spinel Ni2GeO4 by r²SCAN+U, quasi-harmonic to first order => mean linear thermal expansion at 300 K by r2SCAN+U 6.0 10⁻⁶/K, mean linear thermal expansion from 300 to 1000 K by r2SCAN+U 7.52 10⁻⁶/K, mean Grüneisen parameter at 300 K by r2SCAN+U 1.18, thermal pressure coefficient at 300 K by r2SCAN+U 3.63 MPa/K
MgV4O10 (P-1) by r²SCAN+U, quasi-harmonic to first order => mean linear thermal expansion at 300 K by r2SCAN+U 8.0 10⁻⁶/K, mean linear thermal expansion from 300 to 1000 K by r2SCAN+U 9.5 10⁻⁶/K, mean Grüneisen parameter at 300 K by r2SCAN+U 0.67, thermal pressure coefficient at 300 K by r2SCAN+U 1.63 MPa/K
γ-Fe2SiO4 (Fd-3m) by r²SCAN+U, quasi-harmonic to first order => mean linear thermal expansion at 300 K by r2SCAN+U 6.5 10⁻⁶/K, mean linear thermal expansion from 300 to 1000 K by r2SCAN+U 7.9 10⁻⁶/K, mean Grüneisen parameter at 300 K by r2SCAN+U 1.28, thermal pressure coefficient at 300 K by r2SCAN+U 3.80 MPa/K; vs experiment: Grüneisen parameter 1.29 (spinel, thermodynamic, from measured Cp); Fe2SiO4 (fayalite, Pnma): linear thermal expansion coefficient 10.2 10⁻⁶/K (293 to 1073 K)
CaV2(AsO4)2F2 (C2) by r²SCAN+U, quasi-harmonic to first order => mean linear thermal expansion at 300 K by r2SCAN+U 5.3 10⁻⁶/K, mean linear thermal expansion from 300 to 1000 K by r2SCAN+U 6.8 10⁻⁶/K, mean Grüneisen parameter at 300 K by r2SCAN+U 0.54, thermal pressure coefficient at 300 K by r2SCAN+U 1.27 MPa/K
NiGeO3 (R-3) by r²SCAN+U, quasi-harmonic to first order => mean linear thermal expansion at 300 K by r2SCAN+U 7.3 10⁻⁶/K, mean linear thermal expansion from 300 to 1000 K by r2SCAN+U 8.92 10⁻⁶/K, mean Grüneisen parameter at 300 K by r2SCAN+U 1.46, thermal pressure coefficient at 300 K by r2SCAN+U 4.54 MPa/K
Pr2NiMnO6 double perovskite by r²SCAN+U, quasi-harmonic to first order => mean linear thermal expansion at 300 K by r2SCAN+U 7.1 10⁻⁶/K, mean linear thermal expansion from 300 to 1000 K by r2SCAN+U 8.52 10⁻⁶/K, mean Grüneisen parameter at 300 K by r2SCAN+U 1.24, thermal pressure coefficient at 300 K by r2SCAN+U 3.48 MPa/K
CaCu3Sn4O12 (Im-3) by r²SCAN+U, quasi-harmonic to first order => mean linear thermal expansion at 300 K by r2SCAN+U 6.1 10⁻⁶/K, mean linear thermal expansion from 300 to 1000 K by r2SCAN+U 7.5 10⁻⁶/K, mean Grüneisen parameter at 300 K by r2SCAN+U 1.27, thermal pressure coefficient at 300 K by r2SCAN+U 3.59 MPa/K
Li4Cr5Ti3O16 (P2/m) by r²SCAN+U, quasi-harmonic to first order => mean linear thermal expansion at 300 K by r2SCAN+U 9.4 10⁻⁶/K, mean linear thermal expansion from 300 to 1000 K by r2SCAN+U 11.4 10⁻⁶/K, mean Grüneisen parameter at 300 K by r2SCAN+U 1.266, thermal pressure coefficient at 300 K by r2SCAN+U 3.78 MPa/K
CaCu3O4 (Pm-3n) by r²SCAN+U, quasi-harmonic to first order => mean linear thermal expansion at 300 K by r2SCAN+U 8.6 10⁻⁶/K, mean linear thermal expansion from 300 to 1000 K by r2SCAN+U 10.2 10⁻⁶/K, mean Grüneisen parameter at 300 K by r2SCAN+U 1.34, thermal pressure coefficient at 300 K by r2SCAN+U 4.15 MPa/K
Cr4SiS8 (F-43m) by r²SCAN+U, quasi-harmonic to first order => mean linear thermal expansion at 300 K by r2SCAN+U 9.1 10⁻⁶/K, mean linear thermal expansion from 300 to 1000 K by r2SCAN+U 10.1 10⁻⁶/K, mean Grüneisen parameter at 300 K by r2SCAN+U 0.95, thermal pressure coefficient at 300 K by r2SCAN+U 1.81 MPa/K
murdochite-type Ni6MnO8 by r²SCAN+U, quasi-harmonic to first order => mean linear thermal expansion at 300 K by r2SCAN+U 9.1 10⁻⁶/K, mean linear thermal expansion from 300 to 1000 K by r2SCAN+U 10.7 10⁻⁶/K, mean Grüneisen parameter at 300 K by r2SCAN+U 1.47, thermal pressure coefficient at 300 K by r2SCAN+U 4.89 MPa/K
Na4CuO3 (Cc) by r²SCAN+U, quasi-harmonic to first order => mean linear thermal expansion at 300 K by r2SCAN+U 16.1 10⁻⁶/K, mean linear thermal expansion from 300 to 1000 K by r2SCAN+U 18.2 10⁻⁶/K, mean Grüneisen parameter at 300 K by r2SCAN+U 0.98, thermal pressure coefficient at 300 K by r2SCAN+U 2.42 MPa/K
BaCu3O4 (Cmmm) by r²SCAN+U, quasi-harmonic to first order => mean linear thermal expansion at 300 K by r2SCAN+U 11.2 10⁻⁶/K, mean linear thermal expansion from 300 to 1000 K by r2SCAN+U 12.3 10⁻⁶/K, mean Grüneisen parameter at 300 K by r2SCAN+U 0.93, thermal pressure coefficient at 300 K by r2SCAN+U 2.12 MPa/K
perovskite CaCrO3 by r²SCAN+U, quasi-harmonic to first order => mean linear thermal expansion at 300 K by r2SCAN+U 9.4 10⁻⁶/K, mean linear thermal expansion from 300 to 1000 K by r2SCAN+U 11.1 10⁻⁶/K, mean Grüneisen parameter at 300 K by r2SCAN+U 1.758, thermal pressure coefficient at 300 K by r2SCAN+U 5.34 MPa/K
monoclinic V2O3 by r²SCAN+U, quasi-harmonic to first order => mean linear thermal expansion at 300 K by r2SCAN+U 5.1 10⁻⁶/K, mean linear thermal expansion from 300 to 1000 K by r2SCAN+U 6.6 10⁻⁶/K, mean Grüneisen parameter at 300 K by r2SCAN+U 1.068, thermal pressure coefficient at 300 K by r2SCAN+U 3.24 MPa/K; vs experiment: V2O3 (R-3c): linear thermal expansion coefficient 20 10⁻⁶/K (in the basal plane, 295 K, literature value); V2O3 (α-Al2O3 type (trigonal), R-3c): Grüneisen parameter 1.61 (single crystal, 298 K, from Hill average bulk modulus, ultrasonic pulse)
NiGeF6 (R-3) by r²SCAN+U, quasi-harmonic to first order => mean linear thermal expansion at 300 K by r2SCAN+U 20.5 10⁻⁶/K, mean Grüneisen parameter at 300 K by r2SCAN+U 0.72, thermal pressure coefficient at 300 K by r2SCAN+U 2.04 MPa/K, thermal expansion along a at 300 K by r2SCAN+U 28.6 10⁻⁶/K, thermal expansion along b at 300 K by r2SCAN+U 28.6 10⁻⁶/K, thermal expansion along c at 300 K by r2SCAN+U 4.1 10⁻⁶/K